- RbLaO2 [P6_3/mmc]: r2SCAN volume 19.7 Å³/atom; vs experiment: RbLaO2 (R-3m): volume = 19.82 Å³/atom (diffraction)
- ThIr2 [Fd-3m]: r2SCAN volume 18.8 Å³/atom; vs experiment: volume = 18.60 Å³/atom (diffraction)
- Cs5GdO4 [Pmmn]: r2SCAN volume 29.1 Å³/atom
- ScCuZnP2 [P3m1]: r2SCAN+rVV10 volume 16.1 Å³/atom
- ordered Hg0.5Zn0.5O [P6_3/mmc]: r2SCAN+rVV10 volume 13.2 Å³/atom
- Li2HfN2 [P-3m1]: r2SCAN volume 9.9 Å³/atom
- A15 tungsten: PBE volume 16.4 Å³/atom; vs experiment: volume = 16.42 Å³/atom (diffraction)
- ordered Cd0.6Zn0.4Cl2 [R-3m]: r2SCAN+rVV10 volume 29.1 Å³/atom
- BaLa2Au3Ge3 [P-6m2], NSP calculation: PBE volume 25.7 Å³/atom
- KScO2 [R-3m]: r2SCAN volume 13.7 Å³/atom
- Cd4In3Ga5S16 [P-4]: r2SCAN+rVV10 volume 23.6 Å³/atom
- BaTh3Ir2 [P6/mmm]: r2SCAN+rVV10 volume 31.2 Å³/atom
- ThTeF2 [I-4m2]: r2SCAN+D4 volume 23.4 Å³/atom
- zinc orthovanadate [Imm2]: r2SCAN volume 11.4 Å³/atom
- HoInCl6 [F222]: r2SCAN+rVV10 volume 28.1 Å³/atom
- Nb2CAs MAX phase: r2SCAN volume 14.4 Å³/atom
- Hf2Pd5Au [P4/mmm]: r2SCAN volume 16.2 Å³/atom
- Ba2WMo3P4 [P42/mcm]: PBE volume 21.0 Å³/atom
- MgRhSb [Pnma]: r2SCAN volume 19.4 Å³/atom
- yttrium oxyfluoride [Fddd]: PBEsol volume 13.0 Å³/atom; vs experiment: YOF (R-3m): volume = 13.10 Å³/atom (diffraction)
- Cs2YbI2Cl2 [I4/mmm]: r2SCAN+rVV10 volume 39.5 Å³/atom
- Be9Te6Se2Br2 [Pmm2]: r2SCAN+rVV10 volume 21.6 Å³/atom
- RbDyO2 [R-3m]: r2SCAN volume 17.1 Å³/atom; vs experiment: volume = 16.96 Å³/atom (diffraction)
- Cu7Sn2S8 [Amm2]: r2SCAN volume 18.7 Å³/atom